First-principles data

* rhombohedral lanthanum aluminate, under biaxial strain of -3% in the (0001) plane: r2SCAN+D3(BJ)-ATM lowest zone-center optical phonon frequency (negative if imaginary) -91.79 cm⁻¹, mean electronic dielectric constant ε$_∞$ 4.456, directionally averaged long-wavelength refractive index 2.111, refractive index difference n$_e$ − n$_o$ -0.001 [measured: unstrained LaAlO3 (R-3c): refractive index = 2 (single crystal, at 611 nm); unstrained LaAlO3 (perovskite, R-3c): electronic permittivity = 4.51 (single crystal, FTIR reflectivity with factorized TO-LO fit)]
* Ga2S2BrI [Pmm2]: rVV10 lowest zone-center optical phonon frequency (negative if imaginary) -85.44 cm⁻¹